oxygen [Cmcm] by r2SCAN+rVV10 => strong-absorption onset (α = 10 μm⁻¹) 1.354 eV, reflectance at 589 nm 45.01 %, 589 nm refractive index 3.861, k (589 nm) 2.112, 193 nm refractive index 3.416, k (193 nm) 0.755; vs lab value: O2 (solid): refractive index 1.25 (4 K)
Fe2WCSn [P4/mmm], +2% biaxial strain in (001), no Poisson relaxation by HISS => total magnetic moment per atom 0.84 μ_B/atom
MgAl2SiO6 [R-3] by r²SCAN => theoretical band-gap energy 6.68 eV
PbZn5S4Te2 [R3] by r²SCAN => V/N 24.6 Å^3/atom
NbPd2 [Immm] by r²SCAN => V/N 15.6 Å^3/atom
Ca3HfMn2O9 [P-3m1], same cell size and shape as Sr3HfMn2O9 by PBEsol+U => largest on-site spin moment 2.920 μB
NiCo2Al3 [I4/mmm] by r²SCAN => bulk elastic modulus 177 GPa
CrPt9Ag2 [P4/mmm], magnetic ordering: ferromagnetic by HSE03 => total magnetic moment per atom 0.27 μ_B/atom
Hf2Zr2C3O [R-3m], at 15 GPa by r²SCAN => density of states within about 0.2 eV of the Fermi energy 0.270 states/eV per atom, VRH shear modulus G 187.7 GPa, Young's modulus (Voigt–Reuss–Hill average) 462.5 GPa, elastic constant C11 543.7 GPa, elastic constant C12 150.1 GPa, elastic constant C13 180.6 GPa
β-Cr2N [P-31m] by rMS-RPBEl => V/N 9.6 Å^3/atom; vs lab value: volume 9.97 Å³/atom (diffraction)
Cu3CdHfO6 [R3m] by GGA-PBEsol => density of states within about 0.4 eV of the Fermi energy 0.803 states/eV per atom, spin polarisation near the Fermi level -26.71 %, largest on-site spin moment 0.517 μB
ordered Sn0.2Ge0.8Se0.6Te0.4 [I4mm] by LDA => V/N 24.3 Å^3/atom
Sr2Pd4As3 [I-4m2], external pressure of 2 GPa by r²SCAN => V/N 20.4 Å^3/atom
Mo2WCo3AlGe2 [Pm] by optPBE-vdW (remark: doubtful: it includes the strain energy of another functional's geometry) => formation energy from the elements -0.01 eV per atom
VBiO3 [Pm-3m] by r2SCAN+SOC (remark: not the ground state) => total magnetic moment per atom 0.32 μ_B/atom
PtCu6 [R-3] by rMS-RPBEl => formation energy from the elements -0.08 eV per atom
CoPt6Ni5 [Immm] by N12 => total magnetic moment per atom 0.59 μ_B/atom
Ni2Cu2Zn [R-3m] by r2SCAN+rVV10 => formation energy from the elements 0.01 eV per atom
CuNbMo14 [Cmmm] by MACE-MPA-0 (machine-learned potential) => V/N 15.7 Å^3/atom
TeBiCl [P3m1] by rev-vdW-DF2 => VRH shear modulus G 12.96 GPa, Young's modulus (Voigt–Reuss–Hill average) 32.73 GPa, elastic constant C11 55.07 GPa, elastic constant C12 15.32 GPa, elastic constant C13 13.89 GPa
La3Pd2O7 [I4/mmm] by mBEEF => density of states within about 0.4 eV of the Fermi energy 0.174 states/eV per atom
P8O9 [R-3m] by rev-vdW-DF2 => V/N 12.8 Å^3/atom
ZrCu4Cd [F-43m], on the lattice of ZrCu4Zn by GGA-PBEsol => Poisson's ratio (Hill) 0.305, polycrystalline longitudinal sound velocity 5.593 km s⁻¹, vt (polycrystal) 2.964 km s⁻¹, elastic Debye temperature θD 415.8 K
CaPb4Te5 [I4/m] by PET-OMat-S (machine-learned potential) => bulk elastic modulus 39 GPa